Simulation summary

MgNiSi2 [P21/m] by r²SCAN => magnetization M 0.0 μ_B/atom
Nb2Co3Ga [No. 194], (10-13)-oriented surface by r²SCAN => surface energy σ 2.5 J/m^2
zinc sulfide (ZnS) [No. 180] by perturbation theory (r2SCAN) => electronic contribution to the dielectric constant as entered in AMSET 6.8
Sr3VO6 [No. 36] by r²SCAN => frequency of the softest optical mode at the Brillouin-zone center 67 cm⁻¹
PtTeCl2 [P-1] by AMSET (on HSE06's bands) => μe in the photodiode 22.1 cm2/V·s, photodiode hole mobility μh 4.4 cm2/V·s
Nb2Co3Si Laves phase by r²SCAN => volumetric mass density 8.58 g/cm^3, energy above the convex hull of competing phases 32 meV atom⁻¹, cohesion energy 5.64 eV per atom, total density of states (TDOS) at EF 0.97 per eV per atom
cubic perovskite strontium ferrate(IV) [No. 221] by r²SCAN => volumetric mass density 5.66 g/cm^3, energy above the convex hull of competing phases -16 meV atom⁻¹, cohesion energy 5.28 eV per atom, total density of states (TDOS) at EF 0.17 per eV per atom [experiment: density = 5.488 g/cm³ (perovskite, from unit-cell volume)]
CuPt-ordered GaAs0.5P0.5 [No. 160] by full matrix elements in PBEsol, on HSE06's bands (remark: not converged) => electron mobility calculated with full electron–phonon matrix elements 1800 cm2/V·s
SrLa4Al4TiO15 [No. 51] by r²SCAN => volumetric mass density 6.23 g/cm^3, energy above the convex hull of competing phases 7 meV atom⁻¹, cohesion energy 6.74 eV per atom
calcium selenide (CaSe) [No. 216] by DD-RSH-CAM with spin-orbit coupling => calculated band gap Eg 5.1 eV [experiment: CaSe (Fm-3m): band gap = 3.85 eV]
CaRu2Si2 [No. 139] by r²SCAN => magnetization M 0.0 μ_B/atom
SrTiV3O10 [P-1] by r2SCAN+U (remark: the magnetic order is undecided) => maximum atomic magnetic moment μ_max 0.65 μ_B, μ0M 0.06 T, min(E_non-FM) − EFM 0.0 meV per magnetic atom
MgCdZn2O4 [No. 7], temperature: 900, bands: hse06, carriers: electrons, doping: 19 by phonons at Γ and the response to a field (r2SCAN) => AMSET input static dielectric constant ε0 8.4, polar phonon effective energy ħω_eff 67 meV
W2GeAs3 [P-4m2] by r²SCAN => maximum atomic magnetic moment μ_max 0.50 μ_B, μ0M 0.15 T, magnitude of the spin polarization at the Fermi level 20 %
CdGa4As4S [No. 160], temperature: 300, mass of: Cd, mass: 69.2 by Boltzmann equation in r2SCAN+rVV10, with Cd's mass set to 69.2 => directionally averaged κL at 300 K from the r2SCAN phonon BTE with one element's mass altered 19.30 W m-1 K-1, maximum directional κL at 300 K from the r2SCAN phonon Boltzmann transport equation with one element's mass modified 22.44 W m-1 K-1, minimum over directions of the lattice thermal conductivity κl at 300 K from r2SCAN Boltzmann transport with mass substitution on one element 13.01 W m-1 K-1, κ_lat anisotropy ratio (max/min) at 300 K from the r2SCAN phonon BTE with mass substitution on a single element 1.72, orientationally averaged lattice thermal conductivity κl at 300 K with monoisotopic elements and mass substitution on one species (Peierls–Boltzmann equation, r2SCAN) 19.68 W m-1 K-1, mean fractional linewidth ⟨Γ/ω⟩ at T = 300 K from the phonon BTE (r2SCAN, one element assigned a different mass) 0.83 %
ScPdGa [No. 62], (210)-oriented surface by r²SCAN => work function Φ 3.8 eV